Al2GaN4Sc (space group No. 111), (001) in-plane biaxial strain of +3.6% by DFT-PBEsol -> shear modulus (Hill average) 71.62 GPa, Young's modulus (Hill average) 187.5 GPa, elastic constant C11 257.4 GPa, elastic constant C12 109.0 GPa, elastic constant C13 144.1 GPa
tetragonal lead titanate, (001) in-plane biaxial strain of -2% by DFT-PBEsol -> shear modulus (Hill average) 41.12 GPa, Young's modulus (Hill average) 104.2 GPa, elastic constant C11 220.4 GPa, elastic constant C12 106.9 GPa, elastic constant C13 69.18 GPa, elastic constant C33 46.96 GPa [measured: unstrained PbTiO3 (P4mm): Young's modulus = 81 GPa (298 K), C33 = 60 GPa (single crystal, Brillouin scattering); unstrained PbTiO3 (tetragonal, P4mm): C11 = 237 GPa, C12 = 90 GPa, C13 = 70 GPa]
CdCl2 (space group Pnnm) by DFT-PBEsol -> shear modulus (Hill average) 13.54 GPa, Young's modulus (Hill average) 35.78 GPa, Poisson's ratio (Hill average) 0.321, longitudinal speed of sound in a polycrystal 3.517 km/s, transverse speed of sound in a polycrystal 1.805 km/s
Cr3Sn (space group No. 223) by PET-OMAD-S (machine-learned potential) -> shear modulus (Hill average) 99.98 GPa, Young's modulus (Hill average) 259.4 GPa, elastic constant C11 372.0 GPa, elastic constant C12 133.8 GPa, elastic constant C44 88.93 GPa, Poisson's ratio (Hill average) 0.297
NaScSe2 (space group R-3m) by PET-OMAD-S (machine-learned potential) -> shear modulus (Hill average) 27.56 GPa, Young's modulus (Hill average) 68.66 GPa, elastic constant C11 92.11 GPa, elastic constant C12 26.01 GPa, elastic constant C13 25.49 GPa, elastic constant C33 69.95 GPa
KScO2 (space group R-3m) by DFT (LDA) -> shear modulus (Hill average) 74.60 GPa, Young's modulus (Hill average) 185.3 GPa, elastic constant C11 251.8 GPa, elastic constant C12 70.09 GPa, elastic constant C13 52.00 GPa
Co2RuTa (space group No. 123) by SevenNet-l3i5 (machine-learned potential) -> shear modulus (Hill average) 45.92 GPa, Young's modulus (Hill average) 128.8 GPa, elastic constant C11 316.5 GPa, elastic constant C12 251.9 GPa, elastic constant C13 166.8 GPa, elastic constant C33 245.8 GPa
CMoNbSi (space group No. 156) by MACE-MPA-0 (machine-learned potential) -> shear modulus (Hill average) 66.50 GPa, Young's modulus (Hill average) 180.6 GPa, elastic constant C11 300.1 GPa, elastic constant C12 162.8 GPa, elastic constant C13 180.8 GPa, elastic constant C33 261.0 GPa
AgAl2Cu (space group No. 187) by EAM (force field) (remark: doubtful: it relaxed to a cell whose proportions differ from the given one's by over 8%) -> shear modulus (Hill average) 29.14 GPa, Young's modulus (Hill average) 79.89 GPa, elastic constant C11 168.1 GPa, elastic constant C12 99.44 GPa, elastic constant C13 71.09 GPa, elastic constant C33 128.1 GPa
cubic potassium bismuthide (space group No. 225) by DFT-PBEsol -> shear modulus (Hill average) 6.81 GPa, Young's modulus (Hill average) 17.40 GPa, elastic constant C11 15.94 GPa, elastic constant C12 11.54 GPa, elastic constant C44 13.84 GPa
HfN2W (space group No. 187) by SevenNet-0 (machine-learned potential) -> shear modulus (Hill average) 113.5 GPa, Young's modulus (Hill average) 315.4 GPa, elastic constant C11 628.4 GPa, elastic constant C12 372.4 GPa, elastic constant C13 352.4 GPa, elastic constant C33 933.4 GPa
AlCu2Ni (space group No. 216) by MACE-MPA-0 (machine-learned potential) -> shear modulus (Hill average) 36.17 GPa, Young's modulus (Hill average) 100.1 GPa, elastic constant C11 146.5 GPa, elastic constant C12 142.4 GPa, elastic constant C44 110.8 GPa, Poisson's ratio (Hill average) 0.384
Hg2Te3Zn (space group No. 119) by PET-OMAD-S (machine-learned potential) -> shear modulus (Hill average) 14.86 GPa, Young's modulus (Hill average) 40.00 GPa, elastic constant C11 66.52 GPa, elastic constant C12 24.45 GPa, elastic constant C13 37.64 GPa, elastic constant C33 56.46 GPa
rutile SnO2 (space group P42/mnm) by DFT-PBEsol -> shear modulus (Hill average) 87.22 GPa, Young's modulus (Hill average) 227.0 GPa, elastic constant C11 227.9 GPa, elastic constant C12 161.9 GPa, elastic constant C13 142.6 GPa, elastic constant C33 402.0 GPa [measured: shear modulus = 98 GPa (polycrystal, ultrasonic), Young's modulus = 236 GPa (298 K), C11 = 261.7 GPa (single crystal), C12 = 177.2 GPa (cassiterite (rutile structure), 298 K), C13 = 155.5 GPa (single crystal), C33 = 449.6 GPa (single crystal)]
Cd4SeTe3 (space group No. 8) by PET-OMAD-S (machine-learned potential) -> shear modulus (Hill average) 13.12 GPa, Young's modulus (Hill average) 35.68 GPa, highest zone-centre vibration of the computed cell 168.2 cm⁻¹, energy of mixing from CdSe and CdTe in the P63mc structure 11.55 meV/atom, Poisson's ratio (Hill average) 0.359, longitudinal speed of sound in a polycrystal 3.214 km/s
brucite H2MgO2 (space group No. 164), [11-20] axis strained uniaxially by +0.5% by PBE+D3(BJ) -> shear modulus (Hill average) 43.17 GPa, Young's modulus (Hill average) 103.2 GPa, energy relative to the unstrained cell 0.058 meV/atom, uniaxial stress, positive in tension 0.746 GPa, Poisson's ratio (Hill average) 0.196 [measured: unstrained H2MgO2 (P-3m1): shear modulus = 35.8 GPa (Brillouin elastic constants)]